crystal & space group & case & functional & atomic volume [A^3/atom] & measured \\
\hline
cubic Ba$_2$Si & #225 & -0.75% equibiaxial strain in (001) & PBE & 42.3 & - \\
SrCu2N2 & P2/m & +0.75% biaxial strain in the (010) plane & PBEsol & 13.8 & - \\
zinc-blende InP & #216 & +0.5% equibiaxial strain in (001) & MACE-MPA-0 (machine-learned potential) & 26.8 & unstrained InP (F-43m): volume 25.03 Å³/atom (diffraction) \\
orthorhombic In$_2$AlSb$_3$ & #20 & - & r²SCAN & 33.1 & - \\
monoclinic Ni$_3$Ga$_2$Sn$_2$ & #8 & +1% uniaxial strain parallel to [100] & PBE & 16.6 & - \\
rhombohedral Fe$_4$Mn & #166 & 4.5 GPa & MACE-MPA-0 (machine-learned potential) & 10.3 & - \\
orthorhombic SrAl$_2$ZrO$_6$ & #44 & +1.6% equibiaxial strain in (001) & MACE-MPA-0 (machine-learned potential) & 10.9 & - \\
pyrite PdSe$_2$ & - & 3 GPa & SevenNet-l3i5 (machine-learned potential) & 19.8 & PdSe2 (Pbca) at ambient pressure: volume 21.20 Å³/atom (diffraction) \\
trigonal CaZnO$_2$ & #156 & - & PBE & 15.1 & - \\
tetragonal In$_2$SbAs & #115 & - & PET-MAD-S 1.6 (machine-learned potential) & 31.5 & - \\
tetragonal Mn$_2$SbCl & #99 & - & vdW-DF-cx & 21.8 & - \\
HgCd3S2Se2 & Pmm2 & - & PBEsol+D3(BJ) & 26.1 & - \\